Mg₂Hg₃Zn₂Te₇ (space group P1, no. 1), indium at the zinc position (In_Zn) (site 1 of 2), on 1 of 4 sublattice sites; HSE06 hybrid DFT; calculated width of the largest electronic gap close to EF: 0.960 eV; calculated ε(lowest unoccupied) − ε(highest occupied): 0.000 eV
Hg₂TeBr₃ (space group P2₁/c, no. 14), neutral lithium interstitial (Liᵢ), 24-atom supercell; PBE0 (remark: doubtful); calculated width of the largest electronic gap close to EF: 1.631 eV; vs expt.: undoped Hg2TeBr3 (P21/c): band gap = 2.03 eV (optical absorption edge)
Sr₂Bi₂O₅ (space group P2₁/m, no. 11), magnesium at the bismuth position (Mg_Bi) (site 1 of 2), on 1 of 8 sublattice sites; r2SCAN meta-GGA; calculated width of the largest electronic gap close to EF: 2.660 eV; calculated ε(lowest unoccupied) − ε(highest occupied): 0.131 eV
Rb₆AlSb₃ (space group P2₁/m, no. 11), neutral rubidium self-interstitial (Rbᵢ), 40-atom supercell; r2SCAN+D4; calculated width of the largest electronic gap close to EF: 0.801 eV; calculated ε(lowest unoccupied) − ε(highest occupied): 0.000 eV
chalcopyrite zinc germanium diphosphide (space group I4̄2d, no. 122), lead at the germanium position (Pb_Ge), 10% Pb-doped; SCAN+rVV10; calculated width of the largest electronic gap close to EF: 1.281 eV; calculated ε(lowest unoccupied) − ε(highest occupied): 1.281 eV; vs expt.: undoped ZnGeP2 (chalcopyrite, I-42d): band gap = 2.2 eV (298 K)
Rb₂K₂HgP₂ (space group R3̄m, no. 166); evGW0@r2SCAN; calculated width of the largest electronic gap close to EF: 1.895 eV; calculated ε(lowest unoccupied) − ε(highest occupied): 1.895 eV
CaFeOSe (space group Pnma, no. 62), neutral iron self-interstitial (Feᵢ), 32-atom supercell; DD-r2SCANH; calculated width of the largest electronic gap close to EF: 0.945 eV; calculated ε(lowest unoccupied) − ε(highest occupied): 0.945 eV; total magnetic moment per cell: 2 μB; largest local magnetic moment (spin contribution): 3.394 μB; vs expt.: undoped CaFeOSe (orthorhombic layered, corner-shared FeSe2O2 tetrahedra, Pnma): band gap = 1.83 eV (single crystal, 300 K, single-crystal optical absorption)
Cd3InAlO6 (space group R3m), neutral O vacancy (site 6 of 6), 33-atom cell; DFT (PBEsol); calculated width of the largest electronic gap close to EF: 0.420 eV; calculated ε(lowest unoccupied) − ε(highest occupied): 0.420 eV
RbKMg2H6 (space group P4/mmm), Ba substituting for K, 1 in 4; r2SCAN+SOC; calculated width of the largest electronic gap close to EF: 2.938 eV; calculated ε(lowest unoccupied) − ε(highest occupied): 0.000 eV
Cd₄ZnSTe₄ (space group Cm, no. 8), neutral tellurium vacancy (V_Te) (site 2 of 4), 30-atom supercell; vdW-DF2; calculated width of the largest electronic gap close to EF: 0.920 eV; calculated ε(lowest unoccupied) − ε(highest occupied): 0.920 eV
Sn₃GeO₈ (space group Cm, no. 8); SCAN+rVV10; calculated width of the largest electronic gap close to EF: 2.606 eV; calculated ε(lowest unoccupied) − ε(highest occupied): 2.606 eV
ZB indium monophosphide, tellurium at the indium position (Te_In), on 1 of 16 sublattice sites; HSE06 hybrid DFT; calculated width of the largest electronic gap close to EF: 0.995 eV; calculated ε(lowest unoccupied) − ε(highest occupied): 0.000 eV; vs expt.: undoped InP (sphalerite, F-43m): band gap = 1.35 eV (at Γ)
Cd₆SSe₂Te₃ (space group Pmm2, no. 25), arsenic at the selenium position (As_Se), on 1 of 4 sublattice sites; HSE06 hybrid DFT; calculated width of the largest electronic gap close to EF: 1.017 eV; calculated ε(lowest unoccupied) − ε(highest occupied): 0.000 eV
wurtz-kesterite Li₂ZnSnSe₄, lead at the lithium position (Pb_Li) (site 1 of 2), on 1 of 8 sublattice sites; HISS; calculated width of the largest electronic gap close to EF: 1.411 eV; calculated ε(lowest unoccupied) − ε(highest occupied): 0.700 eV; total magnetic moment per cell: 1 μB; largest local magnetic moment (spin contribution): 0.170 μB; vs expt.: undoped Li2ZnSnSe4 (monoclinic, Pc): band gap = 1.87 eV
wolframite indium orthoniobate, rhenium at the niobium position (Re_Nb), on 1 of 4 sublattice sites; HSE12s (remark: doubtful); calculated width of the largest electronic gap close to EF: 2.080 eV
Zn₄S₃Te (space group R3m, no. 160), chlorine at the tellurium position (Cl_Te) (site 2 of 2), on 1 of 6 sublattice sites; HSE06 hybrid DFT; calculated width of the largest electronic gap close to EF: 0.882 eV; calculated ε(lowest unoccupied) − ε(highest occupied): 0.000 eV
CoI3 (space group C2/m), Br substituting for I (site 1 of 2), 1 in 24; r2SCAN+rVV10; calculated width of the largest electronic gap close to EF: 0.869 eV; calculated ε(lowest unoccupied) − ε(highest occupied): 0.869 eV
RbTlIn₂I₄ (space group P2/m, no. 10), cadmium at the thallium position (Cd_Tl), on 1 of 4 sublattice sites; DFT (PBEsol); calculated width of the largest electronic gap close to EF: 0.883 eV; calculated ε(lowest unoccupied) − ε(highest occupied): 0.000 eV
Cd5Zn2Se3Te4 (space group P1); HSE06 hybrid DFT; calculated width of the largest electronic gap close to EF: 1.438 eV; calculated ε(lowest unoccupied) − ε(highest occupied): 1.438 eV
C-type gadolinium(III) oxide; B3LYP; calculated width of the largest electronic gap close to EF: 5.486 eV; calculated ε(lowest unoccupied) − ε(highest occupied): 5.486 eV; largest local magnetic moment (spin contribution): 6.916 μB; vs expt.: band gap = 5.3 eV (approximate)
W₂Mo₃Se₁₀, tantalum at the molybdenum position (Ta_Mo) (site 3 of 3) in a sheet, 16.7% Ta-doped; TASK; calculated width of the largest electronic gap close to EF: 1.552 eV; calculated ε(lowest unoccupied) − ε(highest occupied): 0.000 eV
Pb7SSe4Te2 (space group I4mm), neutral Pb vacancy (site 3 of 7), 28-atom cell; HSE06 hybrid DFT; calculated width of the largest electronic gap close to EF: 0.529 eV; calculated ε(lowest unoccupied) − ε(highest occupied): 0.529 eV
Li2CaHfF8 (space group I-4), neutral Hf interstitial, 24-atom cell; HSE06 hybrid DFT; calculated width of the largest electronic gap close to EF: 4.612 eV; calculated ε(lowest unoccupied) − ε(highest occupied): 1.763 eV; total magnetic moment per cell: 2 μB; largest local magnetic moment (spin contribution): 0.273 μB
Zr₂Sn₃S₁₀ (space group P3̄m1, no. 164); r2SCAN+D3(BJ); calculated width of the largest electronic gap close to EF: 1.304 eV; calculated ε(lowest unoccupied) − ε(highest occupied): 1.304 eV